{"formula": "rhombohedral lead tin oxide (PbSnO3)", "sg": "#161", "case": "neutral lead-on-tin antisite, 30-atom cell, from the pure elements", "xc": "revPBE+D3(BJ)", "remark": "doubtful: it includes the strain energy of another functional's geometry", "defect formation energy [eV]": 2.90}
{"formula": "rhombohedral gallium aluminum oxide (GaAlO3)", "sg": "#155", "case": "oxygen-site fluorine (site 2 of 2), 16.7% F", "experiment": "GaAlO3 (alloy, R-3c): band gap = 6.45 eV (film, XPS energy-loss onset)", "xc": "PBEsol", "calculated widest gap in the density of states around EF [eV]": 2.179, "calculated E_gap (HOMO-LUMO) [eV]": 0.000}
{"formula": "rhombohedral intermetallic TaMo3", "sg": "#166", "case": "neutral tantalum-on-molybdenum antisite, 32-atom cell, Ta-rich", "xc": "PBEsol", "defect formation energy [eV]": -0.32}
{"formula": "InGaN2", "sg": "R-3m", "case": "(11-20) surface, 7.8 Å film", "xc": "r²SCAN", "surface energy γ [J/m2]": 1.78}
{"formula": "orthorhombic BiClO2Sr(1 0 0) surface", "sg": "#63", "case": "11.4 Å film", "xc": "r2SCAN+D3(BJ)", "CBM depth below vacuum [eV]": 4.06}
{"formula": "tetragonal magnesium mercury sulfide (MgHg4S5)", "sg": "#119", "case": "(1 0 0) slab, 6.2 Å film", "xc": "PBEsol", "CBM depth below vacuum [eV]": 4.60}
{"formula": "rhombohedral indium gallium sulfide (InGaS3)", "sg": "#161", "xc": "PBE", "remark": "doubtful: it includes the strain energy of another functional's geometry", "formation energy per atom [eV per atom]": -0.50}
{"formula": "orthorhombic intermetallic MnCo2Ni", "sg": "#25", "xc": "r2SCAN+rVV10", "total magnetic moment per atom [μ_B/atom]": 1.92}
{"formula": "cubic intermetallic Li2AuGa(1 1 0) surface", "sg": "#216", "case": "6.5 Å film", "xc": "PBEsol", "surface energy γ [J/m2]": 0.96}
{"formula": "monoclinic Pb3Se2Te(0 1 0) surface", "sg": "#11", "case": "6.6 Å film", "xc": "HSE06@PBE", "ionization potential [eV]": 4.82}
{"formula": "rhombohedral indium vanadium carbide (InVC2)", "sg": "#160", "xc": "HSE06", "calculated widest gap in the density of states around EF [eV]": 1.238, "calculated E_gap (HOMO-LUMO) [eV]": 1.238}
{"formula": "tetragonal AsHMg2", "sg": "#123", "case": "arsenic-site germanium, 1 in 8", "xc": "PBEsol", "substitution energy [eV]": 1.37}